DFT results

When Mn3O4 (spinel) is measured, the formation enthalpy is -331.4 kcal/mol, or -2.053 eV/atom (298 K). r2SCAN gives Mn₃O₄ (manganese(II,III) oxide) in Fdd2 (remark: doubtful: it includes the strain energy of another functional's geometry) a formation energy of -2.02 eV per atom. LDA gives ordered SrHf₀.₅Ti₀.₅O₃ in P4/mmm (at 4 GPa) (remark: doubtful) a hole mass (harmonic mean over directions) of 1.163 m_e. WC gives a sheet of GeBi2Te4 (-1% uniaxial strain along a shortest lattice vector) (remark: doubtful) an electron affinity of 4.33 eV. r2SCAN predicts that LaAlO3 in I4/mcm (+1.5% shear strain between [110] and [001]) has a mean distance to the nearest neighbour of 2.020 Å, a shortest distance from Al to its first shell of neighbours of 1.898 Å and a longest distance from Al to its first shell of neighbours of 1.905 Å. PBE gives CdCoO₂ in P4̄m2 (uniaxial [110] strain of -0.5%) a magnetic moment of 0.00 μB per atom. vdW-DF2 gives Ba₂O₉SrTi₃ in P3̄m1 (uniaxial [112̄0] strain of -2%) an electron effective mass of 0.61 electron masses. In the lab, CoPt (P4/mmm) shows a formation enthalpy of -25 kJ/mol (thermochemical compilation). LDA gives CoPt in Pm3̄m a formation energy of 0.15 eV per atom. HSE06 predicts that KNa2AuO2 in I4mm (remark: doubtful: the step to a band edge, which was taken from another method's bands, may not hold here) has a calculated smallest direct gap of 3.598 eV. In experiments on unstrained La2O3 (hexagonal, P-3m1), the static permittivity is 30. PBE gives hexagonal lanthanum oxide in P3̄m1 (ε_biax = +0.5% in the (0001) plane) a static dielectric constant of 31.9. PBEsol gives ZrSiC2 in P3m1 (remark: without LO-TO splitting) a highest zone-center phonon of 847 cm⁻¹. PBEsol gives CuMnN₂Tl in P4̄m2 a density of 7.515 g/cm³, a mean distance to the nearest neighbour of 2.134 Å, a lattice constant a of 3.508 Å, a lattice constant c of 6.301 Å and a mean distance from the Mn site to its 4 nearest neighbours of 1.941 Å. Measurements on W0.5Mo0.5S2 (alloy, P63/mmc) find a band gap of 1.4 eV (photoluminescence at ambient conditions). LDA+SOC gives ordered W₀.₅Mo₀.₅S₂ in P6̄m2 a calculated band gap of 0.68 eV.